{"formula": "Ca3VSe4", "sg": "Pm-3m", "xc": "DFT (PBEsol)", "directionally averaged hole effective mass (harmonic mean) [mₑ]": 2.104, "modulus of rigidity (Hill average) [GPa]": 37.46, "Young's modulus E in the Hill approximation [GPa]": 92.23, "maximum phonon frequency at Γ (simulation cell) [cm-1]": 277.1, "Poisson's ratio νH in the Hill approximation": 0.231, "polycrystalline longitudinal elastic wave velocity vl [km s⁻¹]": 4.967}
{"formula": "GeMgO2", "sg": "P21/m", "xc": "PW91", "directionally averaged hole effective mass (harmonic mean) [mₑ]": 1.069}
{"formula": "ScInN2", "sg": "R-3m", "case": "+3% uniaxial strain along [0001], other dimensions held", "xc": "DFT (PBEsol)", "directionally averaged hole effective mass (harmonic mean) [mₑ]": 0.423, "energy relative to the unstrained structure [meV/atom]": 11.74, "stress along the uniaxial loading direction (positive for tension) [GPa]": 10.29}
{"formula": "Sn2GeSiO8", "sg": "Pm", "case": "+1.5% biaxial strain in the (001) plane, other dimensions held", "xc": "DFT-LDA", "directionally averaged hole effective mass (harmonic mean) [mₑ]": 1.528}
{"formula": "antifluorite K2O", "xc": "TASK", "remark": "doubtful", "directionally averaged hole effective mass (harmonic mean) [mₑ]": 6.670}
{"formula": "CdZnTe2", "sg": "R3m", "case": "+2% uniaxial strain along [11-20]", "xc": "DFT (PBE)", "directionally averaged hole effective mass (harmonic mean) [mₑ]": 0.154, "energy relative to the unstrained structure [meV/atom]": 1.630, "stress along the uniaxial loading direction (positive for tension) [GPa]": 0.855}
{"formula": "Li3CaMnAs3", "sg": "R-3", "xc": "r2SCAN meta-GGA", "remark": "doubtful: the gap is so narrow that the bands may be inverted", "directionally averaged hole effective mass (harmonic mean) [mₑ]": 0.724}
{"formula": "In3GaS4", "sg": "I422", "case": "at 0.5 GPa", "xc": "DFT (PBE)", "remark": "doubtful: the gap is so narrow that the bands may be inverted", "directionally averaged hole effective mass (harmonic mean) [mₑ]": 0.474}
{"formula": "BiScO3", "sg": "R3m", "xc": "DFT (PBE)", "directionally averaged hole effective mass (harmonic mean) [mₑ]": 1.696}
{"formula": "WMoSe2Te2", "sg": "P-6m2", "xc": "r2SCAN meta-GGA", "directionally averaged hole effective mass (harmonic mean) [mₑ]": 0.973}
{"formula": "In7AlN8", "sg": "Pm", "xc": "r2SCAN meta-GGA", "directionally averaged hole effective mass (harmonic mean) [mₑ]": 0.165}
{"formula": "Ge4SSeTe2", "sg": "Pm", "case": "under +1.12% shear between [100] and [010]", "xc": "rev-vdW-DF2", "directionally averaged hole effective mass (harmonic mean) [mₑ]": 0.197, "energy relative to the unstrained structure [meV/atom]": 0.385, "shearing stress (τ) [GPa]": 0.432}
{"formula": "WSSe", "sg": "Cm", "xc": "PBE+D3(BJ)", "directionally averaged hole effective mass (harmonic mean) [mₑ]": 0.747}
{"formula": "YInGa4Al2N8", "sg": "Pm", "case": "+2.4% [100] uniaxial strain", "xc": "DFT (PBE)", "directionally averaged hole effective mass (harmonic mean) [mₑ]": 0.857}
{"formula": "PbSnF2Br2", "sg": "P4mm", "xc": "GLLB-SC", "directionally averaged hole effective mass (harmonic mean) [mₑ]": 1.321}
{"formula": "SnSi4C5", "sg": "P3m1", "xc": "DFT (PBE)", "directionally averaged hole effective mass (harmonic mean) [mₑ]": 0.603, "modulus of rigidity (Hill average) [GPa]": 149.6, "Young's modulus E in the Hill approximation [GPa]": 354.9, "C11 [GPa]": 406.7, "C12 [GPa]": 92.22}
{"formula": "defect chalcopyrite HgGa2Se4", "sg": "I-4", "case": "biaxial ε∥ = -1%, (110) plane", "xc": "GLLB-SC", "directionally averaged hole effective mass (harmonic mean) [mₑ]": 0.298}
{"formula": "Cu2WS4", "case": "ultrathin sheet", "xc": "DFT (PBEsol)", "directionally averaged hole effective mass (harmonic mean) [mₑ]": 0.546}
{"formula": "Cs2Se", "sg": "P63/mmc", "case": "at 0.5 GPa", "xc": "DFT-LDA", "remark": "doubtful", "directionally averaged hole effective mass (harmonic mean) [mₑ]": 0.719}
{"formula": "Cd4Zn3SeTe6", "sg": "R3m", "xc": "DFT (PBE)", "directionally averaged hole effective mass (harmonic mean) [mₑ]": 0.182}
{"formula": "ZrTi3N4Cl4", "sg": "Cmm2", "xc": "vdW-DF-cx", "directionally averaged hole effective mass (harmonic mean) [mₑ]": 0.366}
{"formula": "Mo2SeTe3", "sg": "P3m1", "case": "(0001) biaxial strain, ε∥ = +2.4%, ε⊥ = 0", "xc": "rev-vdW-DF2", "directionally averaged hole effective mass (harmonic mean) [mₑ]": 1.302, "energy relative to the unstrained structure [meV/atom]": 13.49, "avg. in-plane stress (+ = tension) [GPa]": 3.687}
{"formula": "Ta2O5", "sg": "Cm", "case": "under +1.5% shear between [100] and [010]", "xc": "r2SCAN meta-GGA", "directionally averaged hole effective mass (harmonic mean) [mₑ]": 2.240, "energy relative to the unstrained structure [meV/atom]": 0.570, "shearing stress (τ) [GPa]": 0.935}
{"formula": "Cd2ZnS2Se", "sg": "P3m1", "case": "+1.5% biaxial strain in the (0001) plane", "xc": "DFT-LDA", "directionally averaged hole effective mass (harmonic mean) [mₑ]": 0.244}
{"formula": "In2ScN3", "sg": "Cmc21", "xc": "DFT (PBEsol)", "remark": "doubtful", "directionally averaged hole effective mass (harmonic mean) [mₑ]": 3.617}
{"formula": "InSe", "case": "ultrathin sheet", "xc": "DFT (PBEsol)", "directionally averaged hole effective mass (harmonic mean) [mₑ]": 0.649}
{"formula": "HfSiO4", "sg": "P-421m", "case": "at 10 GPa", "xc": "DFT (PBEsol)", "directionally averaged hole effective mass (harmonic mean) [mₑ]": 2.109}
{"formula": "rock-salt MgO", "case": "+1.5% [111] uniaxial strain", "xc": "DFT (PBE)", "directionally averaged hole effective mass (harmonic mean) [mₑ]": 0.849, "energy relative to the unstrained structure [meV/atom]": 2.065, "stress along the uniaxial loading direction (positive for tension) [GPa]": 4.831}
{"formula": "SnPtS4", "sg": "P2/m", "xc": "rev-vdW-DF2", "directionally averaged hole effective mass (harmonic mean) [mₑ]": 0.436}
{"formula": "Li2ZrWO6", "sg": "R3", "case": "biaxial ε∥ = -0.5%, (0001) plane", "xc": "vdW-DF-cx", "directionally averaged hole effective mass (harmonic mean) [mₑ]": 2.148}
{"formula": "wurtzite ZnS", "sg": "P63mc", "measured": "hole mass = 1.4 m_e (along c, top)", "xc": "DFT (PBE)", "directionally averaged hole effective mass (harmonic mean) [mₑ]": 0.449}
{"formula": "CSi2O6", "sg": "C222", "xc": "PW91", "remark": "doubtful", "directionally averaged hole effective mass (harmonic mean) [mₑ]": 2.401}